First-principles data

With HSE06+D3, we obtain for C7H6Cl4N2O2 (Cc) (at 2 GPa) an average volume per atom of 11.9 Å³/atom. Measurements on C7H6Cl4N2O2 (Cc) at ambient pressure find a volume of 13.28 Å³/atom (295 K, diffraction).
With DFT-LDA, we obtain for Be2Zn2STe3 (R3m) an average volume per atom of 22.0 Å³/atom.
With MACE-MPA-0 (machine-learned potential), we obtain for FeCo4Ga3 (R-3m) (-2% biaxial strain in the (0001) plane) an average volume per atom of 11.6 Å³/atom.
Calculations on Ni3InSnS2 (R-3m) with r2SCAN meta-GGA yield an average volume per atom of 16.0 Å³/atom.
With r2SCAN meta-GGA, we obtain for Cs2UO4 (Cmmm) (+2% uniaxial strain along [100]) an average volume per atom of 27.2 Å³/atom.
With r2SCAN meta-GGA, we obtain for Sc2TiLaO6 (R3) an average volume per atom of 12.6 Å³/atom.
With r²SCAN+D3(BJ)-ATM, we obtain for CaMg5AlGa (C2/c) an average volume per atom of 23.0 Å³/atom.
Calculations on Mg3V2Se8 (R-3m) with PET-OMAD-S (machine-learned potential) yield an average volume per atom of 24.7 Å³/atom.
Calculations on HfSe (Cmcm) with r2SCAN meta-GGA yield an average volume per atom of 19.1 Å³/atom.
Calculations on Cs2FeSe2O6 (R-3m) with DFT (PBEsol) yield an average volume per atom of 17.1 Å³/atom.
With r2SCAN meta-GGA, we obtain for GaAl4P2As3 (I-4m2) an average volume per atom of 21.8 Å³/atom.
With PET-MAD-S 1.6 (machine-learned potential), we obtain for Ba2Au6MgTl5 (Pm) an average volume per atom of 26.0 Å³/atom.
With DFT (PBEsol), we obtain for NaAgZnSnS4 (I-4) (+3% biaxial strain in the (100) plane) an average volume per atom of 23.4 Å³/atom.
Calculations on CS2 (Pnma) with DFT-LDA yield an average volume per atom of 22.2 Å³/atom.
With PET-OMat-S (machine-learned potential), we obtain for Fe2In3 (P-3m1) (-1% biaxial strain in the (0001) plane) an average volume per atom of 19.1 Å³/atom.
Calculations on Ag9Cu (P4/m) with DFT (PBEsol) yield an average volume per atom of 16.1 Å³/atom.
With PET-OMat-S+D3(BJ) (machine-learned potential), we obtain for Te2I (C2/m) an average volume per atom of 38.0 Å³/atom. Measurements on Te2I (Pnma) find a volume of 35.98 Å³/atom (diffraction).
With PET-OMAD-S (machine-learned potential), we obtain for Zr3GeO8 (I-42m) an average volume per atom of 10.8 Å³/atom. When Zr3GeO8 (I-42m) is measured, the volume is 10.91 Å³/atom (diffraction).
With r²SCAN+SOC, we obtain for Ca6SnSiNF (F-43m) an average volume per atom of 22.5 Å³/atom.
Calculations on beta-InSe (-1% biaxial strain in the (0001) plane) with rev-vdW-DF2 yield an average volume per atom of 29.7 Å³/atom.
Calculations on AlBN2 (Pmm2) (at 6 GPa) with r²SCAN+rVV10 yield an average volume per atom of 9.6 Å³/atom.
With HSE06+D3, we obtain for bcc SF6 (Im-3m) (at 2 GPa) (remark: doubtful: two programs disagree under rev-vdW-DF2) an average volume per atom of 12.3 Å³/atom. In experiments on SF6 (C2/m) at ambient pressure, the volume is 12.64 Å³/atom (diffraction).
Calculations on C20H20F6O4PS12 (P-1) (at 6 GPa) with rVV10 yield an average volume per atom of 9.6 Å³/atom. When C20H20F6O4PS12 (P-1) at ambient pressure is measured, the volume is 12.20 Å³/atom (293 K, diffraction).
With DFT (PBEsol), we obtain for Ba2CaTaO6 (C2/m) (+1% biaxial strain in the (001) plane) an average volume per atom of 15.2 Å³/atom.